Computed values

1. YAlO3 (R-3c), (11-20) surface, 8.0 Å film: HSE06@PBE ionization potential (IP) 7.66 eV
2. rocksalt PbS, (001) surface, 5.9 Å film: GGA-PBEsol ionization potential (IP) 4.43 eV [lab value: PbS (Fm-3m): ionisation energy = 5 eV (photoemission threshold)]
3. K3GaP2 (C2/c), (110) surface, 14.6 Å film: HSE06@PBE ionization potential (IP) 3.94 eV
4. CuPt-ordered GaAlAs2 (R3m), (11-20) surface, 4.1 Å film: HSE06@PBE ionization potential (IP) 5.83 eV
5. hexagonal CsMgCl₃ (P6₃/mmc), (112̄0) surface, 14.9 Å film: GGA-PBEsol ionization potential (IP) 6.64 eV
6. rhombohedral indium gallium phosphide (In₄GaP₅) (R3m), (112̄0) surface, 6.1 Å film: HSE06+D3(BJ)-ATM ionization potential (IP) 5.67 eV
7. HgMgTe2 (R3m), (11-20) surface, 6.9 Å film: HSE06@PBE ionization potential (IP) 5.67 eV
8. KF (Fm-3m), (110) surface, 5.6 Å film: PBE+D3(BJ) ionization potential (IP) 5.45 eV [lab value: KF (Fm-3m): ionisation energy = 10.44 eV (photoelectric threshold)]
9. moganite (SiO₂), (001) surface, 10.3 Å film: LDA ionization potential (IP) 7.25 eV [lab value: SiO2 (amorphous): ionisation energy = 9.4 eV]
10. monoclinic tantalum niobium oxide (TaNbO₅) (P2₁/m), (010) surface, 7.7 Å film: GGA-PBEsol ionization potential (IP) 6.52 eV
11. InGaO3 (R-3), (0001) surface, 19.1 Å film: GGA-PBEsol ionization potential (IP) 6.20 eV
12. trigonal MoSeTe (P3̄m1), atomically thin sheet, 1 layer: GGA-PBEsol (remark: doubtful) ionization potential (IP) 4.85 eV
13. tin selenide (SnSe₂), atomically thin sheet: HSEsol ionization potential (IP) 6.64 eV
14. Mg2SnSiN4 (I-4), (100) surface, 9.4 Å film: PBE+D3 ionization potential (IP) 5.27 eV
15. molybdenum tungsten sulfide (MoW₃S₈), atomically thin sheet: HSEsol ionization potential (IP) 6.22 eV
16. HfZrS4 (C2/m), sheet, 1 layer: r2SCAN+D3(BJ) ionization potential (IP) 6.74 eV
17. scheelite-type YVO₄ (I4₁/a), (001) surface, 5.7 Å film: GGA-PBE ionization potential (IP) 7.33 eV
18. YScInN3 (Imm2), (010) surface, 4.7 Å film: HSE ionization potential (IP) 4.26 eV
19. trigonal barium magnesium antimonide (BaMg₂Sb₂) (P3̄m1), (101̄1) surface, 14.9 Å film: HSE06+D3(BJ) ionization potential (IP) 4.96 eV
20. rhombohedral Al₂AsSb (R3m), (112̄0) surface, 6.3 Å film: HSE06@PBE ionization potential (IP) 5.39 eV
21. trigonal tin oxide (SnO₂) (P3₂21), (0001) surface, 6.3 Å film: HSE ionization potential (IP) 9.01 eV [lab value: SnO2 (rutile, P42/mnm): ionisation energy = 8.5 eV]
22. tetragonal K₂BrI (P4/mmm), (110) surface, 11.9 Å film: GGA-PBE ionization potential (IP) 5.25 eV
23. orthorhombic SnGeN₂ (Ima2), (010) surface, 11.7 Å film: LDA ionization potential (IP) 4.84 eV
24. rhombohedral BaGeF₆ (R3̄m), (112̄0) surface, 11.2 Å film: HSE06@PBE ionization potential (IP) 10.87 eV